Simulation summary

| compound | space group | system | theory | volume per atom [Å³ per atom] | measured |
|---|---|---|---|---|---|
| FeP (iron(III) phosphide) | #194 | - | r²SCAN | 11.7 | FeP (Pna21): volume = 11.65 Å³/atom (diffraction) |
| scandium orthoaluminate perovskite | - | [001] axis strained uniaxially by -1.5% | GGA-PBEsol | 9.2 | unstrained ScAlO3 (Pnma): volume = 9.30 Å³/atom (293 K, diffraction) |
| ordered Ti$_{0.75}$Zr$_{0.25}$O$_2$ | #121 | - | GGA-PBEsol | 10.1 | - |
| BaCr$_3$O$_6$ | #12 | - | PBE+U | 11.8 | - |
| ordered PbS$_{0.5}$Se$_{0.5}$ | #123 | - | GGA-PBEsol | 28.2 | - |
| GaAlO$_3$ | #161 | - | SevenNet-0+D3(BJ) (machine-learned potential) | 9.2 | - |
| MoSTe | #160 | ε$_{biax}$ = +3% in the (0001) plane | PBE+D3(BJ) | 21.1 | - |
| CdHgTe2 | P-4m2 | - | GGA-PBEsol | 34.4 | - |